Calculated properties

- Sn2WCrS8 (Pmm2): rev-vdW-DF2 lattice constant a 3.167 Å, lattice constant b 9.406 Å, lattice constant c 8.087 Å, density 5.029 g/cm³, mean distance to the nearest neighbour 2.306 Å, mean spacing of the layers 8.087 Å
- Si4Ge3Sn (P3m1): PBEsol density of states within about 0.4 eV of the Fermi level 0.102 states/eV per atom
- Pt4Se4TeS3 (P3m1): vdW-DF2 (remark: doubtful: it includes the strain energy of another functional's geometry) formation energy -0.16 eV per atom
- Ba2CaPbO (P4/mmm): SCAN density of states within about 0.4 eV of the Fermi level 0.202 states/eV per atom
- Cu3Au-type PdCu3: PBE volume 12.8 Å³ per atom; vs expt.: volume 12.56 Å³/atom (diffraction)
- (001)-oriented rock-salt indium(III) nitride surface (Fm-3m), 4.7 Å film: LDA (remark: doubtful: it includes the strain energy of another functional's geometry) surface energy 1.08 J/m²
- GaBP2 (P3m1): PBE0@PBE computed widest gap near the Fermi level 1.744 eV, computed gap between filled and empty levels 1.744 eV
- Bi2SbAsSeTe5 (Pm), 2D form, 1 layer: LDA ionization energy 5.25 eV
- PbHgTe2 (P3m1), 2D form, 3 layers: rev-vdW-DF2 computed band gap 0.00 eV
- (001)-oriented Co2SbAsS2 surface (P21), 5.7 Å film: PBE (remark: doubtful: the gap is so narrow that the bands may be crossed or inverted) computed band gap 0.08 eV
- lithium hydrogen sulfide (Ama2), neutral H_{i} center, 48-atom cell, from the pure elements: PBE (remark: doubtful: it includes the strain energy of another functional's geometry) formation energy 1.85 eV
- (010)-oriented TiCrO4 surface (Cmmm), 9.7 Å film: WC work function 5.88 eV
- SbAs (R3m), neutral Sb vacancy, 32-atom cell, As-rich: LDA formation energy 1.73 eV
- LaGe2NbO8 (I-4m2): PBEsol (remark: doubtful) electron effective mass 2.41 electron masses
- ScTiCo4 (F-43m): PBE (remark: doubtful) lattice constant a 6.777 Å
- Cu3SbSe4 (I-42m): WC (remark: doubtful: it includes the strain energy of another functional's geometry) formation energy -0.06 eV per atom; vs expt.: formation enthalpy -178 kJ/mol (at 298 K, by electromotive force measurements)
- BaAg2Se2 (I4/mmm), neutral Ag interstitial, 25-atom cell, from the pure elements: PET-OMAD-S (machine-learned potential) formation energy 1.66 eV
- CuO (P42/mmc), (101) surface, 7.6 Å film: PBEsol surface energy 0.77 J/m²
- ZrTiSiGe (P21/m): PET-OMat-S (machine-learned potential) formation energy -0.76 eV per atom
- rock-salt barium monoxide: PBEsol static dielectric constant 102.0; vs expt.: static permittivity 34 (rocksalt)
- Li4Al3GaO8 (P1): PBEsol formation energy -2.62 eV per atom
- silver tetrathiophosphate (Pmn21): r2SCAN computed band gap 1.52 eV; vs expt.: band gap 2.43 eV (powder, diffuse reflectance)
- (001)-oriented FeSi-type osmium monosilicide surface, 4.8 Å film: HSE06 work function 5.30 eV
- (110)-oriented Sc4InN5 surface (I4/mmm), 9.0 Å film: PET-OMAD-S (machine-learned potential) surface energy 1.20 J/m²